Computed values

| Compound | Space group | observed | Method | Calculated band gap [eV] |
|---|---|---|---|---|
| Ba2FeCrO8 | P21/m | - | r2SCAN+U | 2.1 |
| PbSnF6 | R-3 | - | HSE06 hybrid DFT | 6.7 |
| body-centered cubic molybdenum | - | band gap 0 eV (a metal, no gap) | GGA-PBE | 0.0 |
| kyanite (Al2SiO5) | P-1, #2 | band gap 9.4 eV (kyanite, 300 K, normal-incidence specular reflectance) | r2SCAN meta-GGA | 6.6 |
| MgK2Br4 | I4/mmm, #139 | - | HSE06 hybrid DFT | 4.9 |
| SrNb2O11P2 | R-3c, #167 | - | r2SCAN meta-GGA | 3.0 |
| zinc cyanamide (ZnCN2) | I-42d, #122 | band gap 4.32 eV (indirect gap) | HSE06 hybrid DFT | 4.9 |
| brownmillerite GaScSr2O5 | - | - | r2SCAN meta-GGA | 3.4 |
| BiPdLa | P4/nmm, #129 | BiPdLa (F-43m): band gap 0.05 eV (polycrystal, thermal activation of resistivity above room temperature) | r2SCAN+rVV10 | 0.0 |
| NbLiOCl4 | C2, #5 | - | HSE06 hybrid DFT | 3.7 |
| CuBiTe2 | P-3m1, #164 | - | HSE06 hybrid DFT | 1.0 |
| ScPS4 | C2/m | - | r2SCAN+rVV10 | 1.7 |
| HgAs2O3 | P6/mmm, #191 | - | HSE06 hybrid DFT | 1.6 |
| ZnYAsO | P4/nmm, #129 | band gap 1.9 eV (optical) | HSE06 hybrid DFT | 1.8 |
| AgIn5S8 | F-43m | AgIn5S8 (alloy, Fd-3m): band gap 1.84 eV (ellipsometry) | HSE06 hybrid DFT | 0.9 |
| PtMgBa | P4/nmm, #129 | - | r2SCAN+rVV10 | 0.0 |